Task: estimate the r²SCAN+U+rVV10 result for Cl12 Fe1 Li1 W3 (space group P2).
Answer: largest atomic moment 3.57 μB, magnetisation 0.00 T and lead of parallel spins over the best other order -27 meV per magnetic atom

Q: What does DFT-r2SCAN give for As2 Co4 Lu1 (space group P4_2/mnm)?
A: The largest atomic moment is 1.58 μB, the magnetisation is 0.70 T, the size of the spin polarisation at Fermi level is 30 % and the lead of parallel spins over the best other order is 18 meV per magnetic atom.

Task: estimate the DFT-PBE result for Fe1 Sb1 Zr1 (space group F-43m).
Answer: largest atomic moment 1.19 μB, magnetisation 0.20 T, size of the spin polarisation at Fermi level 100 % and lead of parallel spins over the best other order 36 meV per magnetic atom

Q: What does r²SCAN+U give for Mo1 O9 P1 Si2 (space group Ccc2) (remark: the magnetic order is undecided)?
A: The largest atomic moment is 0.43 μB, the magnetisation is 0.00 T and the lead of parallel spins over the best other order is -1 meV per magnetic atom.

Task: estimate the r²SCAN+U+rVV10 result for Cl1 F2 Mn1 (space group I4/mcm).
Answer: largest atomic moment 3.41 μB, magnetisation 0.69 T, size of the spin polarisation at Fermi level 100 % and lead of parallel spins over the best other order 59 meV per magnetic atom

Task: estimate the r²SCAN+U result for RbMgFeF6 (space group Imma).
Answer: largest atomic moment 4.08 μB, magnetisation 0.00 T and lead of parallel spins over the best other order -32.3 meV per magnetic atom

Task: estimate the DFT-r2SCAN result for Fe1 Na5 O3 (space group Ama2).
Answer: largest atomic moment 2.51 μB, magnetisation 0.00 T and lead of parallel spins over the best other order -6 meV per magnetic atom

Task: estimate the r²SCAN+rVV10 result for Mn4 O3 Se1 (space group P-4m2).
Answer: largest atomic moment 3.84 μB, magnetisation 0.00 T and lead of parallel spins over the best other order -283.8 meV per magnetic atom

Q: What does r²SCAN+U give for dicalcium ferrite (space group Pbam)?
A: The largest atomic moment is 3.73 μB, the magnetisation is 0.00 T and the lead of parallel spins over the best other order is -291 meV per magnetic atom.
As measured, Ca2Fe2O5 (Pnma) has an ordered moment of 4.5 μB (for Fe, 4.2 K).

Task: estimate the DFT-r2SCAN result for Mn1 Se2 Tl1 (space group P6_3/mmc).
Answer: largest atomic moment 4.02 μB, magnetisation 0.49 T, size of the spin polarisation at Fermi level 92 % and lead of parallel spins over the best other order 72.9 meV per magnetic atom

Task: estimate the r²SCAN+U result for Fe2 O4 Sr1 (space group Cmcm).
Answer: largest atomic moment 3.89 μB, magnetisation 0.00 T and lead of parallel spins over the best other order -94 meV per magnetic atom

Task: estimate the DFT-r2SCAN result for Li7 Mn4 N8 (space group P3m1) (remark: the magnetic order is undecided).
Answer: largest atomic moment 2.65 μB, magnetisation 0.80 T, size of the spin polarisation at Fermi level 100 % and lead of parallel spins over the best other order 3 meV per magnetic atom

Task: estimate the DFT-r2SCAN result for Cu3O4 (space group Imma).
Answer: largest atomic moment 0.93 μB, magnetisation 0.00 T, size of the spin polarisation at Fermi level 0.0 % and lead of parallel spins over the best other order -16 meV per magnetic atom

Q: What does DFT-PBE give for chromium selenide bromide (space group F-43m)?
A: The largest atomic moment is 2.88 μB, the magnetisation is 0.00 T and the lead of parallel spins over the best other order is -4 meV per magnetic atom.

Task: estimate the DFT-r2SCAN result for AgInCr4S8 thiospinel.
Answer: largest atomic moment 2.78 μB and magnetisation 0.52 T

Task: estimate the r²SCAN+U+rVV10 result for MnCl2 (space group P42/mnm).
Answer: largest atomic moment 4.47 μB, magnetisation 0.00 T and lead of parallel spins over the best other order -34.1 meV per magnetic atom

Q: What does DFT-r2SCAN give for La2CoCuI (space group P-6m2)?
A: The largest atomic moment is 1.49 μB, the magnetisation is 0.00 T, the size of the spin polarisation at Fermi level is 0.0 % and the lead of parallel spins over the best other order is -12 meV per magnetic atom.

Q: What does r²SCAN+U+rVV10 give for Tl3Fe2Cl9 (space group P-3m1)?
A: The largest atomic moment is 3.96 μB, the magnetisation is 0.00 T and the lead of parallel spins over the best other order is -76 meV per magnetic atom.

Q: What does DFT-r2SCAN give for ZrB6 (space group Pm-3m)?
A: The largest atomic moment is 0.89 μB, the magnetisation is 0.00 T and the lead of parallel spins over the best other order is -104 meV per magnetic atom.

Task: estimate the r²SCAN+rVV10 result for Bi1 Lu1 Th1 (space group I4/mmm) (remark: the magnetic order is undecided).
Answer: largest atomic moment 0.21 μB, magnetisation 0.00 T, size of the spin polarisation at Fermi level 0.0 % and lead of parallel spins over the best other order -3 meV per magnetic atom

Task: estimate the r²SCAN+U result for O4 Sc1 W1 (space group Cm) (remark: the magnetic order is undecided).
Answer: largest atomic moment 0.47 μB, magnetisation 0.17 T and lead of parallel spins over the best other order 0.8 meV per magnetic atom

Task: estimate the DFT-r2SCAN result for Au1 Gd1 Zn2 (space group Fm-3m).
Answer: largest atomic moment 7.10 μB, magnetisation 0.00 T, size of the spin polarisation at Fermi level 0.0 % and lead of parallel spins over the best other order -19 meV per magnetic atom

Task: estimate the r²SCAN+U result for Fe2GeO4 (space group Fd-3m).
Answer: largest atomic moment 3.49 μB, magnetisation 0.00 T and lead of parallel spins over the best other order -8 meV per magnetic atom
Measurements on Fe2GeO4 (Fd-3m) find an ordered moment of 3 μB (for Fe, give or take 0.1, in a non-coplanar order with six propagation vectors, by neutron diffraction, on a single crystal).

Task: estimate the r²SCAN+U result for RbFeF4 (space group P4/mbm).
Answer: largest atomic moment 4.03 μB, magnetisation 0.00 T and lead of parallel spins over the best other order -92 meV per magnetic atom